WC gives ZrSe₂ [No. 225] (remark: doubtful) a density of states within about 0.2 eV of the Fermi level of 0.491 states/eV per atom.
PET-OMat-S (machine-learned potential) predicts that AuCu₃Br₄ [No. 139] has a volume of 21 Å³ per atom.
SevenNet-l3i5 (machine-learned potential) gives TaGaSn₂O₆ [No. 123] a formation energy of -1.8 eV per atom.
SCAN predicts that ordered In₀.₅Ga₀.₅As [No. 39] has a volume of 25 Å³ per atom.
PET-MAD-S 1.6 (machine-learned potential) predicts that ordered Sn₀.₀₆₂₅Ge₀.₁₈₇₅Si₀.₇₅ [No. 8] ((100) in-plane biaxial strain of +2.4%) has an energy relative to the unstrained cell of 11.32 meV/atom and a mean in-plane stress, positive in tension of 3.476 GPa.
LDA gives Sn₂CSi [No. 156] (remark: doubtful: it includes the strain energy of another functional's geometry) a formation energy of 0.5 eV per atom.
GGA-PBEsol gives Zn₃SeTe₂ [No. 156] a shear modulus (Hill average) of 25.18 GPa, a Young's modulus (Hill average) of 65.37 GPa, an elastic constant C11 of 92.77 GPa, an elastic constant C12 of 36.61 GPa and an elastic constant C13 of 31.74 GPa.
SCAN gives Cu₃PAs [No. 187] a density of states within about 0.2 eV of the Fermi level of 0.732 states/eV per atom.
HSE06@PBE predicts that ordered GaP₀.₇₅As₀.₂₅ [No. 38] has a calculated smallest direct gap of 2.120 eV.
GGA-PBE gives SnLi₄O₄ [No. 2] (remark: doubtful) a hole mass (harmonic mean over directions) of 2.117 m_e.
PET-OMat-S (machine-learned potential) gives Zn2SnGeO6 [R3] (+2.4% biaxial strain in the (0001) plane) a volume of 11 Å³ per atom.
GGA-PBEsol gives zincblende InP [No. 216] ((001) in-plane biaxial strain of -4.5%) an energy relative to the unstrained cell of 31.34 meV/atom and a mean in-plane stress, positive in tension of -4.584 GPa.
rev-vdW-DF2 gives NiPt₂CoSi₄ [No. 6] a volume of 14 Å³ per atom.
r²SCAN predicts that ZnGeN2 [R-3m] (+0.5% biaxial strain in the (10-10) plane) has a calculated smallest direct gap of 1.456 eV. In experiments on unstrained ZnGeN2 (orthorhombic, Pna21), the band gap is 3.3 eV.
GGA-PBEsol gives Rb2PdC2 [P-3m1] a volume of 26 Å³ per atom. As measured, it has a volume of 26.30 Å³/atom (diffraction).
rVV10 gives GaScBN3 [Amm2] (on the lattice of GaAlBN3) a mean distance to the nearest neighbour of 1.625 Å and a mean distance from the Sc site to its 3 nearest neighbours of 1.905 Å.
CHGNet 0.3.0 (machine-learned potential) predicts that ordered PbHf₀.₅Ti₀.₅O₃ [No. 107] has a volume of 14 Å³ per atom.
LDA gives TaSiC₂ [No. 156] (remark: doubtful: it includes the strain energy of another functional's geometry) a formation energy of 0.4 eV per atom.
r²SCAN gives rock-salt CdTe [Fm-3m] a density of states within about 0.2 eV of the Fermi level of 0.341 states/eV per atom and a mean Fermi velocity of 5.074 10⁵ m/s.
r²SCAN gives ordered GeZr₀.₅Ti₀.₅O₄ [No. 3] ((001) in-plane biaxial strain of +1.5%) a calculated smallest direct gap of 3.235 eV.
GGA-PBE predicts that PdPtFe₂ [No. 123] (AFM, alternating (001) planes) has a volume of 14 Å³ per atom.
GGA-PBE gives SnSi₅ [No. 156] ((0001) in-plane biaxial strain of -0.5%) (remark: without LO-TO splitting) a highest zone-center phonon frequency of 479 cm⁻¹.
GGA-PBEsol predicts that RhCo₇ [No. 38] has a density of states within about 0.2 eV of the Fermi level of 1.023 states/eV per atom, a spin polarisation near the Fermi level of -35.03 % and a largest spin moment on one atom of 1.661 μB.
PW91 gives BiFeLaKO₆ [No. 216] (remark: doubtful) a density of states within about 0.2 eV of the Fermi level of 0.329 states/eV per atom and a spin polarisation near the Fermi level of -81.95 %.